Calculated properties

1. half-Heusler LiGaSi, (110) surface plane: DFT (r2SCAN) surface energy 1.06 J/m2
2. Lu2Mn2O7 [Fd-3m]: hybrid DFT (HSE06) calculated least direct gap 2.80 eV
3. O3-NaScO2: the RPA on the volume (on PBEsol's orbitals) volume by the RPA 11.76 Å³ per atom; vs measured: volume 11.77 Å³/atom (diffraction)
4. Y2Mo3Si4 [P21/c]: DFT (r2SCAN) density 6.36 g/cm³, energy above competing phases 7 meV/atom, cohesive energy 5.55 eV/atom, states at Fermi level 0.32 per eV per atom